Computed values

With r²SCAN, we obtain for Ag₂CuAl (P4/mmm, #123) a mass per unit volume of 8.403 g/cm^3 and an average distance from Ag to its 12 nearest neighbors of 2.781 Å.
With r²SCAN, we obtain for Cd₂SnSe₃S (Cm, #8) a mass per unit volume of 4.974 g/cm^3, a mean nearest-neighbor separation of 2.512 Å, a lattice parameter a of 8.624 Å, a b-axis lattice constant of 8.522 Å, a length of lattice vector c of 7.001 Å and a β (conventional cell) of 127.4 °.
Calculations on TaCu₃ (Pm3̄m, #221) with r²SCAN yield a mass per unit volume of 11.44 g/cm^3, a mean nearest-neighbor separation of 2.672 Å, a lattice parameter a of 3.778 Å and an average nearest-neighbor distance at the 12-coordinate Ta site of 2.672 Å.
Calculations on ordered Zr₂Sn₀.₇₅Ge₀.₂₅ (P422, #89) with r²SCAN yield a mass per unit volume of 7.213 g/cm^3, a mean nearest-neighbor separation of 2.880 Å, a lattice parameter a of 6.874 Å, a length of lattice vector c of 5.645 Å and an average nearest-neighbor distance at the 10-coordinate Sn site of 2.956 Å.
With r²SCAN, we obtain for RhAsS (P2₁3, #198) a mass per unit volume of 7.115 g/cm^3, a mean nearest-neighbor separation of 2.337 Å, a lattice parameter a of 5.808 Å and an average nearest-neighbor distance at the 4-coordinate S site of 2.388 Å. When RhAsS (pyrite type, Pa-3) is measured, the density is 7.22 g/cm³ (298 K, X-ray density).
With r2SCAN+rVV10, we obtain for SnIn₄S₇ (P3̄m1, #164) a mass per unit volume of 4.893 g/cm^3, a mean nearest-neighbor separation of 2.626 Å, a lattice parameter a of 3.839 Å, a length of lattice vector c of 21.34 Å and a d_avg (S site to first-shell neighbours) of 2.710 Å.
Calculations on MoSi2-type TaNi₂ with r²SCAN yield a mass per unit volume of 12.80 g/cm^3, a mean nearest-neighbor separation of 2.577 Å, a lattice parameter a of 3.145 Å, a length of lattice vector c of 7.825 Å and an average nearest-neighbor distance at the 10-coordinate Ta site of 2.584 Å. As measured, it has a = 3.16, c = 7.95 Å (diffraction).
Calculations on Ru₂Cu (P6₃/mmc, #194) with r²SCAN yield a mass per unit volume of 11.16 g/cm^3, a mean nearest-neighbor separation of 2.600 Å, a lattice parameter a of 2.663 Å, a length of lattice vector c of 12.87 Å and an average nearest-neighbor distance at the 12-coordinate Ru site of 2.642 Å.
With GGA-PBEsol, we obtain for HfPd₂Al (P6₃/mmc, #194) a mass per unit volume of 10.52 g/cm^3, a mean nearest-neighbor separation of 2.623 Å, a lattice parameter a of 4.249 Å, a length of lattice vector c of 8.444 Å and a shortest interatomic distance involving Pd of 2.559 Å.
Calculations on ordered HgS₀.₃₇₅Se₀.₁₂₅Te₀.₅ (P3m1, #156) with r²SCAN yield a mass per unit volume of 7.631 g/cm^3, a mean nearest-neighbor separation of 2.659 Å, a lattice parameter a of 4.441 Å, a length of lattice vector c of 29.18 Å and an average nearest-neighbor distance at the 4-coordinate Hg site of 2.729 Å.
With r²SCAN, we obtain for ScIr₂Pb (Fm3̄m, #225) a mass per unit volume of 15.08 g/cm^3, a mean nearest-neighbor separation of 2.834 Å, a lattice parameter a of 6.545 Å and an average nearest-neighbor distance at the 8-coordinate Ir site of 2.834 Å.
With r²SCAN, we obtain for LiSb₃O₄Br₂ (Amm2, #38) a mass per unit volume of 5.614 g/cm^3, a mean nearest-neighbor separation of 2.356 Å, a lattice parameter a of 5.343 Å, a b-axis lattice constant of 5.354 Å, a length of lattice vector c of 12.33 Å and a d_avg (Br site to first-shell neighbours) of 3.592 Å.
With r²SCAN, we obtain for MnInNO (Pmc2₁, #26) (remark: not the ground state) a mass per unit volume of 5.716 g/cm^3, a mean nearest-neighbor separation of 2.083 Å, a lattice parameter a of 3.466 Å, a b-axis lattice constant of 5.981 Å, a length of lattice vector c of 5.599 Å and an average nearest-neighbor distance at the 4-coordinate Mn site of 2.084 Å.
With r²SCAN, we obtain for In₅GaAs₆ (P4̄m2, #115) a mass per unit volume of 5.503 g/cm^3, a mean nearest-neighbor separation of 2.603 Å, a lattice parameter a of 4.266 Å, a length of lattice vector c of 18.13 Å and an average nearest-neighbor distance at the 4-coordinate As site of 2.615 Å.
With r²SCAN, we obtain for Sr₂ZnNi₃Si₄N₂ (C222, #21) a mass per unit volume of 5.144 g/cm^3, a mean nearest-neighbor separation of 2.091 Å, a lattice parameter a of 5.503 Å, a b-axis lattice constant of 11.93 Å, a length of lattice vector c of 5.480 Å and an average distance from Ni to its 4 nearest neighbors of 2.284 Å.
With r²SCAN, we obtain for C40 WSi₂ a mass per unit volume of 9.960 g/cm^3, a mean nearest-neighbor separation of 2.563 Å, a lattice parameter a of 4.580 Å, a length of lattice vector c of 6.610 Å and an average nearest-neighbor distance at the 10-coordinate W site of 2.617 Å. Experiment gives it a density of 10.12 g/cm³ (CrSi2 type (C40), X-ray density) and a = 4.614, c = 6.414 Å (CrSi2 type, hexagonal, 300 K).
With r²SCAN, we obtain for TiNb₅N₆ (R32, #155) a mass per unit volume of 7.742 g/cm^3, a mean nearest-neighbor separation of 2.206 Å, a lattice parameter a of 5.097 Å, a length of lattice vector c of 17.06 Å and an average nearest-neighbor distance at the 6-coordinate Ti site of 2.206 Å.
With GGA-PBEsol, we obtain for CsGdS₂ (P6₃/mmc, #194) a mass per unit volume of 5.162 g/cm^3, a mean nearest-neighbor separation of 2.936 Å, a lattice parameter a of 4.079 Å, a length of lattice vector c of 15.82 Å and an average nearest-neighbor distance at the 6-coordinate Gd site of 2.772 Å. In experiments on it, a = 4.115, c = 16.014 Å (293 K, diffraction).
With r²SCAN, we obtain for SrSn₄S₅ (Immm, #71) a mass per unit volume of 4.739 g/cm^3, a mean nearest-neighbor separation of 2.912 Å, a lattice parameter a of 4.154 Å, a b-axis lattice constant of 5.867 Å, a length of lattice vector c of 20.78 Å and an average distance from S to its 6 nearest neighbors of 2.937 Å.
Calculations on ordered Ba₀.₂₅Sr₀.₂₅Ca₀.₅O (Cmmm, #65) with HSE yield a mass per unit volume of 4.589 g/cm^3, a mean nearest-neighbor separation of 2.527 Å, a lattice parameter a of 7.243 Å, a b-axis lattice constant of 10.21 Å, a length of lattice vector c of 3.611 Å and an average distance from Sr to its 6 nearest neighbors of 2.501 Å.
With r²SCAN, we obtain for Ba₂ScZrO₆ (Fm3̄m, #225) a mass per unit volume of 5.700 g/cm^3, a mean nearest-neighbor separation of 2.269 Å, a lattice parameter a of 8.390 Å and an average nearest-neighbor distance at the 6-coordinate Zr site of 2.093 Å.
Calculations on ordered Ga₀.₇₅Al₀.₂₅As (Cm, #8) with r²SCAN yield a mass per unit volume of 4.786 g/cm^3, a mean nearest-neighbor separation of 2.459 Å, a lattice parameter a of 13.53 Å, a b-axis lattice constant of 4.015 Å, a length of lattice vector c of 6.950 Å and a β (conventional cell) of 99.88 °.
Calculations on ordered Bi₂S₀.₅Se₀.₅Te₂ (Cm, #8) with r2SCAN+D3(BJ) yield a mass per unit volume of 7.498 g/cm^3, a mean nearest-neighbor separation of 2.972 Å, a lattice parameter a of 20.40 Å, a b-axis lattice constant of 4.290 Å, a length of lattice vector c of 7.431 Å and a β (conventional cell) of 97.02 °.
Calculations on MgPb₃Ga₄O₁₀ (P1, #1) with GGA-PBEsol yield a mass per unit volume of 6.853 g/cm^3, a mean nearest-neighbor separation of 1.933 Å, a lattice parameter a of 5.393 Å, a b-axis lattice constant of 6.045 Å, a length of lattice vector c of 8.971 Å and an average nearest-neighbor distance at the 7-coordinate Mg site of 2.267 Å.